PBEsol+D3(BJ) predicts that monoclinic Cs$_{2}$LaBiTe$_{4}$ [P2/m] has a V/N of 38.7 Å³/atom. LDA gives rhombohedral CdAlAsSe [R3m] a V/N of 24.6 Å³/atom. SevenNet-0+D3(BJ) (machine-learned potential) predicts that antimonselite (antimony selenide) (-1% (010) biaxial strain) has a V/N of 25.8 Å³/atom. In experiments on unstrained Sb2Se3 (Pnma), the volume is 26.92 Å³/atom (diffraction). PBEsol gives Fr2NaGaCl5F [I4mm] a V/N of 26.1 Å³/atom. PBEsol gives rhombohedral KBiSSe [R3m] a V/N of 28.1 Å³/atom. r2SCAN gives rhombohedral NaAuF$_{6}$ [R$\bar{3}$] a V/N of 13.0 Å³/atom. rigid-ion Morse (force field) predicts that K2NiF4-type Ca2SiO4 [I4/mmm] (-1% biaxial strain in the (100) plane) has a V/N of 10.9 Å³/atom. Experiment gives unstrained Ca2SiO4 (P21/c) a volume of 12.37 Å³/atom (diffraction). r2SCAN predicts that hexagonal Y$_{3}$AgAl$_{3}$Ge$_{2}$ [P$\bar{6}$2m] has a V/N of 20.4 Å³/atom. r2SCAN gives cubic Rb$_{3}$TeF [Pm$\bar{3}$m] (+2% (001) biaxial strain) a V/N of 34.7 Å³/atom. PET-OMat-S (machine-learned potential) gives MgZrIrIn [F-43m] (-1.5% uniaxial strain along [110]) a V/N of 18.1 Å³/atom. PBEsol predicts that tetragonal Mg$_{2}$NbZn$_{3}$ [P4/mmm] has a V/N of 16.3 Å³/atom. SCAN gives trigonal In$_{4}$Al$_{2}$AsBi$_{5}$ [P3m1] a V/N of 34.3 Å³/atom.